| formula | symmetry | case | method | remark | result | lab value |
|---|---|---|---|---|---|---|
| 4H-Ag | P63/mmc | - | GFN1-xTB (tight binding) | - | atomic volume 18.9 Å³/atom | volume 18.04 Å³/atom (diffraction) |
| NbSnTe6Ti | Cm, monoclinic | - | PBE+D3(BJ) | - | atomic volume 27.3 Å³/atom | - |
| CGeOSn | R3m, rhombohedral | - | GGA-PBEsol | - | computed band gap 0.38 eV | - |
| CMoSiV | P3m1, trigonal | - | GGA-PBE | - | N(E) within ~0.2 eV of E_F 0.752 states/eV per atom; average Fermi velocity 2.479 10⁵ m/s | - |
| BaCaO6Sn2 | P4/mmm, tetragonal | - | DFT-LDA | - | effective mass of electrons 0.19 m₀ | - |
| Co2Fe3Pt | P-3m1, trigonal | - | MACE-MPA-0 (machine-learned potential) | without LO-TO splitting | top zone-centre optical mode 255 cm^-1 | - |
| FeSi-type GeRu | - | +2% biaxial strain in the (111) plane | GGA-PBE | - | a 4.935 Å; crystal density 9.603 g/cm^3; average nearest-neighbor distance 2.480 Å; shortest Ru–neighbor distance in the first coordination shell 2.450 Å; distance from ruthenium to the furthest atom in its first coordination sphere 3.054 Å; strain perpendicular to the (111) plane -1.138 % | unstrained GeRu (FeSi type, P213): a = 4.846 Å (x-ray diffraction) |
| simple cubic arsenic | - | - | SevenNet-l3i5 (machine-learned potential) | - | G_VRH 43.59 GPa; E_VRH 111.2 GPa; elastic modulus C11 223.7 GPa; elastic modulus C12 12.31 GPa; elastic modulus C44 21.74 GPa; VRH Poisson's ratio 0.276 | As (R-3m): Young's modulus 75.8 GPa |
| CuPt-type AlInP2 | - | - | MS2 | - | computed band gap 1.65 eV | Al0.5In0.5P (alloy, F-43m): smallest direct gap 2.61 eV (film, 6e+17 carriers per cm³, p-type cladding layer in laser structure, photoreflectance) |
| α-cobalt | P63/mmc, hexagonal | - | GGA-PBE | - | N(E) within ~0.2 eV of E_F 0.837 states/eV per atom; average Fermi velocity 3.746 10⁵ m/s; spin polarisation in the vicinity of the Fermi level -61.44 %; largest atomic spin magnetic moment 1.660 Bohr magnetons | ordered moment 1.72 μB (for Co, 0 K, neutron diffraction) |
| Mo2W5 | C2/m, monoclinic | -2.4% biaxial strain in the (010) plane | GGA-PBE | - | distance from molybdenum to the furthest atom in its first coordination sphere 2.769 Å; strain perpendicular to the (010) plane 2.142 % | - |
| RuSi (ruthenium monosilicide) | F-43m, cubic | - | HSE | doubtful: the step to a band edge, which was taken from another method's bands, may not hold here | computed lowest direct bandgap 0.558 eV | RuSi (P213): band gap 0.26 eV (electrical transport) |
| TeMoO6 | I4/m | - | revPBE | doubtful: it includes the strain energy of another functional's geometry | heat of formation -1.16 eV/atom | - |
| Si (silicon) | - | - | GGA-PBEsol | - | VRH Poisson's ratio 0.233; empirically predicted hardness H_V 9.197 GPa; polycrystalline P-wave velocity 8.677 km s⁻¹; S-wave velocity of the polycrystalline material 5.120 km s⁻¹; elastic-constant Debye temperature T_D 621.5 K | Poisson's ratio 0.22 (diamond, single crystal), microindentation hardness 11.27 GPa, longitudinal speed of sound 8.95 km/s (298 K, isotropic average from elastic moduli), transverse speed of sound 5.84 km/s, Debye temperature 645 K (diamond, 300 K) |
| Al4GaP5 | Imm2, orthorhombic | +0.5% uniaxial strain along [010] | PBE+D3(BJ) | - | hole effective mass (harmonic mean over directions) 0.323 m₀ | - |
| MnMo2Si | Fm-3m, cubic | - | GGA-PBE | not the ground state | magnetization M 0.38 Bohr magnetons per atom | - |